BaCaPd₄Bi₄ (I4/mmm) by LDA (remark: doubtful: it includes the strain energy of another functional's geometry) → E_form -0.41 eV per atom
SnMgO2, sheet, +2% biaxial strain in its plane by r²SCAN → calculated bandgap energy 2.67 eV
Ga₅NP₂As₂ (R3m) by PET-OMAD-S (machine-learned potential) → polycrystalline shear modulus in the Voigt-Reuss-Hill approximation 40.29 GPa, Young's modulus (Voigt–Reuss–Hill average) 103.5 GPa, elastic stiffness constant C11 135.1 GPa, elastic stiffness constant C12 58.79 GPa, elastic stiffness constant C13 41.76 GPa, elastic stiffness constant C33 167.7 GPa
ordered In₀.₆Al₀.₄P (I4̄m2), +2% biaxial (001) strain at constant perpendicular cell length by PBEsol → effective mass of electrons 0.10 m_e
CoAuCu₂Sn₄ (P3m1), -1% [112̄0] uniaxial strain by PET-OMat-S (machine-learned potential) → cell volume per atom 19.6 Å^3/atom
cobalt (Co) (Im3̄m) by PBEsol (remark: doubtful: the cell is unstable against strain in DFT) → elastic stiffness constant C11 222.2 GPa, elastic stiffness constant C12 248.3 GPa, elastic stiffness constant C44 165.6 GPa
B2 NiMn by LDA → cell volume per atom 11.3 Å^3/atom [lab value: volume 13.23 Å³/atom (diffraction)]
ordered Zr₀.₅Ti₀.₅H (Pmmm) by PW91 → calculated bandgap energy 0.00 eV